Crystal	Space group	Case	Theory	Remark	Result	measured
InGa2AsSb2	I-4m2	-	PBEsol	-	wavenumber of the lowest-lying optical phonon at the Brillouin zone centre (negative if imaginary) 41.15 cm^-1; mean phonon thermal conductivity κ$_{ph}$ at a temperature of 300 K 8.968 W/mK; 300 K lattice thermal conductivity (LTC) transverse to the c axis 9.985 W/mK; average κ$_{L}$ at 300 K (isotopically pure) 9.048 W/mK	-
GaB3As3Bi	P3m1	-	HSE06	-	mean atomic volume 17.4 A^3/atom	-
SrCoRuGe2	I-4m2	-	r2SCAN	-	phonon contribution to the basal-plane electrical resistivity at 300 K 41.24 micro-ohm cm; phonon-limited resistivity along the c axis at 300 K 17.63 micro-ohm cm; total EPC strength λ 0.299; electron mean free path λ (300 K) 6.890 nm	-
Ti2NbSi2	P4/mbm	-1.5% uniaxial strain along [110]	HSE12s+SOC	-	mean atomic volume 15.0 A^3/atom	-
wurtz-stannite AgCd$_{2}$GaSe$_{4}$	-	-	r2SCAN	-	CBM effective mass 0.10 m0	-
tetragonal barium tungsten oxide	-	-	LDA	-	formation energy per atom -2.98 eV atom⁻¹	formation enthalpy -407.7 kcal/mol, or -2.947 eV/atom (298 K)
SrMgPO$_{4}$F	C2/c	-	HSE06	-	Debye temperature derived from elastic moduli 506.2 K	-
Hf$_{4}$NiCu	P4/mmm	-	PBEsol	-	average DOS within approximately ±0.2 eV of the Fermi level 0.621 states/eV per atom; shear modulus (VRH average) 60.74 GPa; VRH-averaged elastic modulus E 158.7 GPa; single-crystal elastic constant C11 231.8 GPa; single-crystal elastic constant C12 75.81 GPa; single-crystal elastic constant C13 109.1 GPa	-
TaNbN	P4/nmm	-	PBEsol	-	density ρ 12.40 g cm⁻³; nearest-neighbor distance averaged over all atoms 2.203 Å; a-axis length 3.122 Å; cell parameter along the c axis 7.912 Å; mean first-shell distance ⟨R⟩ for the Nb site 2.206 Å	-
alpha-gallium mononitride	-	+2% biaxial strain in the (11-20) plane	PET-MAD-S 1.6 (machine-learned potential)	-	mean atomic volume 11.7 A^3/atom	unstrained GaN (P63mc): volume 11.52 Å³/atom (diffraction)
Cs$_{2}$AuCuSe$_{2}$	C2/m	-	r2SCAN+D3(BJ)-ATM	doubtful	harmonic mean of the directional hole effective masses 0.448 m0	-
FrCsAgInCl$_{6}$	F$\bar{4}$3m	-	N12-SX	-	computed band gap 2.20 eV	-
MgSn$_{5}$Te$_{6}$	C2/m	-	PBEsol	-	a-axis length 7.629 Å; b 13.23 Å; cell parameter along the c axis 7.651 Å; density ρ 6.311 g cm⁻³; nearest-neighbor distance averaged over all atoms 3.060 Å; conventional-cell β 109.5 deg	-
SiO$_{2}$ (silicon(IV) oxide)	C2	-	r2SCAN	without LO-TO splitting	highest optical phonon frequency at Γ 1220 cm^-1	SiO2 (rutile (stishovite), P42/mnm): highest zone-centre phonon 967 cm⁻¹ (Raman scattering)
Ag$_{2}$LaPtGa	I4mm	-	PET-MAD-S 1.6 (machine-learned potential)	-	single-crystal elastic constant C44 34.82 GPa; Poisson's ratio (Hill) 0.361; polycrystalline longitudinal sound velocity 3.645 km/s; v$_{t}$ (polycrystal) 1.700 km/s; Debye temperature derived from elastic moduli 207.8 K	-
CaBr$_{3}$	P$\bar{1}$	on the lattice of SrBr3	PBEsol	-	computed E$_{g}$ (direct) 1.896 eV	-